First-principles data

r2SCAN+rVV10 run on Ga4SbP3 [Amm2] finished: V/N = 22 Å³/atom
DFT (r2SCAN) run on CaScO(BO3) [Pnma] finished: V/N = 12 Å³/atom; vs measured: volume 11.65 Å³/atom (296 K, diffraction)
DFT (r2SCAN) run on monoclinic Li₂Cd₃O₄ [C2/m] finished: V/N = 12 Å³/atom
DFT (r2SCAN) run on orthorhombic Li₃Ba₃In [Cmcm] finished: V/N = 38 Å³/atom
DFT (r2SCAN) run on orthorhombic Hf₃NiO [Cmcm] finished: V/N = 15 Å³/atom
r2SCAN+rVV10 run on triclinic potassium plumbite [P1̄] finished: V/N = 22 Å³/atom
HSE06+D3 run on tetragonal Cu₂InGaTe₄ [I4̄] finished: V/N = 28 Å³/atom
DFT (r2SCAN) run on cubic AlV₂O₄ finished: V/N = 10 Å³/atom; vs measured: volume 9.82 Å³/atom (diffraction)
r2SCAN+rVV10 run on rhombohedral Cr₁₅Ta₁₆PoO₈₈ [R3m] finished: V/N = 14 Å³/atom
DFT (r2SCAN) run on Fe5IrSi2 [P-4m2] finished: V/N = 12 Å³/atom
r2SCAN+rVV10 run on CsGaS₂-mC16 finished: V/N = 30 Å³/atom; vs measured: volume 30.83 Å³/atom (diffraction)
DFT (r2SCAN) run on monoclinic Dy₅Si₂BO₁₃ [P2₁/m] finished: V/N = 12 Å³/atom
r2SCAN+rVV10 run on tetragonal Zr₂NbGe₂ [P4/mbm] finished: V/N = 18 Å³/atom
r2SCAN+rVV10 run on rhombohedral vanadium diselenide [R3m] finished: V/N = 21 Å³/atom
r2SCAN+rVV10 run on NaCl-type calcium selenide finished: V/N = 26 Å³/atom
r2SCAN+rVV10 run on triclinic MgHg₂₄Cd₁₂Se₃₆ [P1], spin-restricted finished: V/N = 29 Å³/atom